Simulation summary

Measurements on Nb0.75Mo0.25 (alloy, Im-3m) find a bulk modulus of 188.8 GPa (298 K, ultrasonic pulse superposition). Within DFT-PBEsol, MoNb3 (Fm-3m) is found to have a bulk modulus B of 207 GPa.

Within PET-OMAD-S (machine-learned potential), KNbO2 (P63/mmc) is found to have a bulk modulus B of 143 GPa.

Within DFT-PBEsol, antifluorite Li2Se (Fm-3m) (at 6 GPa) is found to have a bulk modulus B of 58 GPa.

Experimentally, unstrained GaAs (cubic, F-43m) has a bulk modulus of 75 GPa. cubic gallium arsenide (under biaxial strain of +1.5% in the (001) plane) was studied in DFT-PBEsol, where its bulk modulus B equals 65 GPa.

Within DFT-PBEsol, cobalt antimony sulfide (P2_13) is found to have a bulk modulus B of 136 GPa.

Experimentally, SiC (phase not stated) has a bulk modulus of 224 GPa. Within PET-OMAD-S (machine-learned potential), SiC (P3m1) is found to have a bulk modulus B of 200 GPa.

AlCoRhTi (P4mm) was studied in PET-OMat-S (machine-learned potential), where its bulk modulus B equals 171 GPa.

In experiments on unstrained GeTe (rhombohedral, R3m), the bulk modulus is 38.7 GPa (ceramic, 300 K, derived from ultrasonic sound velocities). Within DFT-PBEsol, rhombohedral germanium telluride (under biaxial strain of -3% in the (0001) plane) is found to have a bulk modulus B of 45 GPa.

Within PET-OMat-S+D3(BJ) (machine-learned potential), Ga2AlP2N (Cm) is found to have a bulk modulus B of 100 GPa.

RhCu (P4/mmm) was studied in PET-OMAD-S (machine-learned potential), where its bulk modulus B equals 219 GPa.

Within DFT-PBEsol, GaBP2 (P3m1) (under biaxial strain of +1% in the (0001) plane) is found to have a bulk modulus B of 105 GPa.

Measurements on unstrained AlSb (F-43m) find a bulk modulus of 58.1 GPa. cubic aluminum antimonide (under biaxial strain of +1.5% in the (001) plane) was studied in DFT-PBEsol, where its bulk modulus B equals 50 GPa.

W7Ta (Im-3m) was studied in DFT-PBEsol, where its bulk modulus B equals 310 GPa.

Within PET-OMAD-S (machine-learned potential), Ta2HfC3 (I4/mmm) is found to have a bulk modulus B of 281 GPa.

In the lab, Cu (Fm-3m) shows a bulk modulus of 138 GPa (fcc). Within DFT-PBEsol, copper (Fm-3m) is found to have a bulk modulus B of 164 GPa.

IrCu (P4/mmm) was studied in DFT (r2SCAN), where its bulk modulus B equals 252 GPa.

HfTi2CN2 (I4/mmm) was studied in DFT-PBEsol, where its bulk modulus B equals 273 GPa.

Co2RuMo (P4/mmm) was studied in DFT-PBEsol, where its bulk modulus B equals 302 GPa.

Within PET-OMAD-S (machine-learned potential), Bi3Mg6Sb (Cm) is found to have a bulk modulus B of 38 GPa.

Zn2BeS3 (P3m1) was studied in PET-OMAD-S (machine-learned potential), where its bulk modulus B equals 81 GPa.

MoTiTa (P3m1) was studied in PET-OMat-S (machine-learned potential), where its bulk modulus B equals 173 GPa.

TiNbWAl5 (P4/mmm) was studied in PET-MAD-S 1.6 (machine-learned potential), where its bulk modulus B equals 128 GPa.

ordered In0.5Ga0.5P (P3m1) (+3.6% strain applied along the [0001] axis) was studied in DFT-PBEsol, where its bulk modulus B equals 65 GPa.

Within DFT-PBEsol, ZnBeSeTe (R3m) (+3% strain applied along the [0001] axis) is found to have a bulk modulus B of 58 GPa.

Within DFT (r2SCAN), NbVC (P3m1) (using the TaNbC cell parameters) is found to have a bulk modulus B of 128 GPa.

When CuBr (F-43m) is measured, the bulk modulus is 36.6 GPa (powder, high-pressure neutron diffraction). Within DFT-PBEsol, gamma-CuBr (F-43m) (at 0.5 GPa) is found to have a bulk modulus B of 58 GPa.

When Li2S (Fm-3m) at ambient pressure is measured, the bulk modulus is 41 GPa. Within DFT-PBEsol, antifluorite Li2S (Fm-3m) (at 10 GPa) is found to have a bulk modulus B of 78 GPa.

Within DFT-PBEsol, CsCl-type PdMg (Pm-3m) is found to have a bulk modulus B of 104 GPa.

Within DFT-PBE, Cu3Rh (Pm-3m) is found to have a bulk modulus B of 160 GPa.

HfZr2N3 (I4/mmm) was studied in PET-OMat-S (machine-learned potential), where its bulk modulus B equals 240 GPa.

Within PET-OMAD-S (machine-learned potential), Al2SbP (R-3m) is found to have a bulk modulus B of 80 GPa.

Within DFT-PBEsol, Rh3LuB (Pm-3m) is found to have a bulk modulus B of 211 GPa.